Computed values

ordered AlTe0.5Se0.5, 2D sheet by DFT-r2SCAN -> calculated direct band gap 2.495 eV
AlN (P63/mmc, No. 194), at 2 gigapascals by DFT (LDA) -> calculated direct band gap 2.660 eV [experiment: AlN (F-43m): smallest direct gap 5.93 eV (film, spectroscopic ellipsometry)]
ScGe2SbTe5 (P3m1), +1.5% shear strain between [1-100] and [0001] by r2SCANh -> calculated direct band gap 0.741 eV
zinc-blende GeC, +3.6% uniaxial strain parallel to [111] by PBE+D3(BJ) -> calculated direct band gap 2.841 eV
HfTiO4 (P2/c), +1.6% biaxial strain in the (001) plane by WC -> calculated direct band gap 3.063 eV
CuPt-ordered In0.5Ga0.5P by revPBE -> calculated direct band gap 0.641 eV [experiment: band gap 1.85 eV (CuPt-ordered, 298 K, ordered alloy, smallest gap observed)]
perovskite KZnF3 (Pm-3m, No. 221), -2.25% uniaxial strain parallel to [001] by HSE06@PBE -> calculated direct band gap 7.959 eV
HfSi2N4 (P21/m, No. 11) by HSE06@PBE -> calculated direct band gap 3.609 eV